Calculated properties

## ZrTi₄VN₆ (P3m1, No. 156)
HSE12 results
electronic DOS in a window of about ±0.4 eV centered on the Fermi energy: 0.307 states/eV per atom

## ordered In₀.₅Al₀.₅P (I4̄2d, No. 122), biaxial ε∥ = -1.5%, (001) plane
HSE06 results
theoretical smallest direct gap: 2.424 eV
energy relative to the unstrained structure: 3.849 meV per atom
average in-plane normal stress (+ tensile, − compressive): -1.824 GPa
experiment: In0.5Al0.5P (zincblende random alloy, F-43m): smallest direct gap = 2.6 eV (film, low-temperature optical absorption)

## beryllium selenide (P4/nmm, No. 129), ε_[100] = +1%, uniaxial
r2SCAN+D3(BJ) results
lowest ω_opt(Γ) (< 0 if imaginary): 137.1 cm^-1

## LaAgF₄ (P4/mmm, No. 123)
MS1 results
volume: 16 Å3/atom

## ordered InAs₀.₄Sb₀.₆ (Imm2, No. 44)
LDA results
volume: 31 Å3/atom

## ordered Ta₀.₇₅Nb₀.₂₅W₁.₅Mo₀.₅ (Immm, No. 71)
LDA results
remark: doubtful: it includes the strain energy of another functional's geometry
formation energy from the elements: -0.1 eV atom⁻¹

## cubic Li3Bi (Fm-3m)
GW (G₀W₀@PBEsol) results
theoretical energy gap: 0.9 eV
experiment: band gap = 0.7 eV (thermal gap)

## NiAgCu2 (I-4m2)
PBEsol results
volume: 12 Å3/atom

## MoPt (P4/mmm, No. 123)
PET-OMAD-S (machine-learned potential) results
volume: 15 Å3/atom

## ScZr3C (Pm-3m)
r2SCAN results
lowest ω_opt(Γ) (< 0 if imaginary): 130.8 cm^-1

## wurtz-kesterite Ag₂ZnSiS₄
HSE06 results
cell parameter a: 6.442 Å
length of lattice vector b: 6.603 Å
cell length c: 10.21 Å
ρ_calc: 4.292 g cm⁻³
mean nearest-neighbour (NN) spacing: 2.264 Å
β angle of the conventional unit cell: 128.8 deg
experiment: density = 4.366 g/cm³ (monoclinic, calculated from X-ray cell)

## La₃CuGeSe₇ (P6₃, No. 173)
HSE06 results
formation energy from the elements: -1.6 eV atom⁻¹

## Rb₆OTe₂ (P3̄m1, No. 164)
r2SCAN results
remark: doubtful
hole effective mass mh* harmonically averaged over directions: 5.288 m0

## ordered Sn₀.₅Ge₀.₅ (Pmma, No. 51), under 4 GPa
HSE06 results
electronic DOS in a window of about ±0.2 eV centered on the Fermi energy: 0.023 states/eV per atom

## Zr2TiPt3GeSi2 (Imm2)
HSE06 results
theoretical energy gap: 1.7 eV

## Fr₂RhF₅ (P4/mmm, No. 123)
r2SCAN results
volume: 23 Å3/atom